DFT results

Zr4GaC2 in Cmcm | r2SCAN, quasi-harmonic to first order | mean linear thermal expansion at 300 K by r2SCAN 6.4 10⁻⁶/K | mean linear thermal expansion from 300 to 1000 K by r2SCAN 7.2 10⁻⁶/K | mean Grüneisen parameter at 300 K by r2SCAN 1.39 | thermal pressure coefficient at 300 K by r2SCAN 3.02 MPa/K
FeRh in R-3m | r²SCAN | shear modulus 102 GPa | Young's modulus 265 GPa [observed: FeRh (Pm-3m): Young's modulus = 170 GPa (measured Young's modulus)]